First-principles data

[DFT (PBE)] wurtzite indium(III) arsenide (remark: without LO-TO splitting): highest zone-center phonon frequency = 203 cm⁻¹ [experiment: InAs (P63mc): highest zone-centre phonon = 217.2 cm⁻¹ (nanostructure, 78 K, Raman scattering)]
[DFT (PBEsol)] ordered GaP0.75As0.25 (Amm2), uniaxial strain ε = +0.75% along [100] (remark: without LO-TO splitting): highest zone-center phonon frequency = 355 cm⁻¹
[DFT (PBEsol)] ordered Ge0.25Si0.75 (Pmc2_1), sheared by +2.25% between the [001] and [100] axes (remark: without LO-TO splitting): highest zone-center phonon frequency = 487 cm⁻¹ [experiment: Ge0.25Si0.75 (diamond-type random alloy, Fd-3m): highest zone-centre phonon = 502 cm⁻¹ (film, 300 K, Raman scattering)]
[DFT (PBE)] ordered In0.25Ga0.75N (Pm) (remark: without LO-TO splitting): highest zone-center phonon frequency = 660 cm⁻¹
[PET-OMat-S (machine-learned potential)] Hf5ZrCN5 (Cm) (remark: without LO-TO splitting): highest zone-center phonon frequency = 613 cm⁻¹
[DFT (PBE)] OsCaO3 (I4/mcm) (remark: without LO-TO splitting): highest zone-center phonon frequency = 813 cm⁻¹
[PET-OMat-S (machine-learned potential)] SnAgN (P6_3mc) (remark: without LO-TO splitting): highest zone-center phonon frequency = 434 cm⁻¹
[DFT (PBEsol)] nickel monosulfide (NiS) (P4_2/mmc) (remark: without LO-TO splitting): highest zone-center phonon frequency = 422 cm⁻¹ [experiment: NiS (R3m): highest zone-centre phonon = 370 cm⁻¹ (Raman)]